Ca1 O6 Pb1 Ti2 (P4mm); PBE; ε(0) 28.5; vs lab value: Ca0.50Pb0.50TiO3 (alloy): static permittivity 525 (298 K, approximate, ~80 nm thick polycrystalline film)
InF3 (R-3c); PBE; ε(0) 6.1
C2 K2 Pt1 (P-3m1), [11-20], [1-100] shear strain component = +1.8%; PBE (remark: doubtful); ε(0) 13.9
C2 Si1 Zr1 (P63mc); PBEsol (remark: doubtful); ε(0) 20.0
Na4Cl3Br (I4/mmm), +1.5% biaxial strain in the (100) plane; PBE; ε(0) 7.7
anatase-type zirconium dioxide (I41/amd); PBEsol; ε(0) 15.5; vs lab value: ZrO2 (phase not stated): static permittivity 25
Mg4SSeTe2 (P-42m), +1% biaxial strain in the (001) plane, other dimensions held; PBEsol; ε(0) 7.8
rocksalt lithium hydride; PBEsol; ε(0) 14.2; vs lab value: static permittivity 12.9 (table mostly at 300 K)
B1 cesium chloride; PBEsol; ε(0) 6.1; vs lab value: CsCl (Pm-3m): static permittivity 7.2
ordered Mg0.75Zn0.25O (P-6m2); PBEsol; ε(0) 8.7
hafnium silicate (Cmmm), [010], [100] shear strain component = +1.5%; PBEsol; ε(0) 21.8; vs lab value: unstrained HfSiO4 (amorphous): static permittivity 15
Al3 Ga2 In1 N6 (P31m); PBE; ε(0) 10.1
rutile hafnia (P42/mnm), at p = 3 GPa; PBE; ε(0) 26.7; vs lab value: HfO2 (phase not stated) at ambient pressure: static permittivity 25 (298 K)
ordered In0.2Al0.8P (R3m); PBEsol; ε(0) 11.1
A-type lanthana; PBE; ε(0) 30.0; vs lab value: static permittivity 30 (hexagonal)
Al3 N4 Y1 (P3m1), keeping the InAl3N4 lattice; PBE; ε(0) 10.7
CaAl2Si2-type BaMg2As2; PBE; ε(0) 16.8
Al3 As2 Sb1 (I-4m2); AM05 (remark: doubtful); ε(0) 12.4
MgO (Fm-3m), -1.6% uniaxial strain along [111]; LDA; ε(0) 9.1; vs lab value: unstrained MgO (Fm-3m): static permittivity 9.64 (295 K, from oscillator fit to reflectance, infrared reflectance)
3C-aluminum nitride, at p = 3 GPa; PW91; ε(0) 8.4; vs lab value: AlN (F-43m): static permittivity 8.07 (film, from the ellipsometric dielectric function)
Al1 In1 N6 Sc4 (C2/m), +1% [001] uniaxial strain; PBE (remark: doubtful); ε(0) 53.4
ordered Cd0.5Zn0.5F2 (Cmmm); PBEsol; ε(0) 7.8
antifluorite potassium telluride, [001], [110] shear strain component = +1.8%; PBE; ε(0) 6.3
Ge1 O2 Zn1 (Pmc21); PBEsol; ε(0) 10.1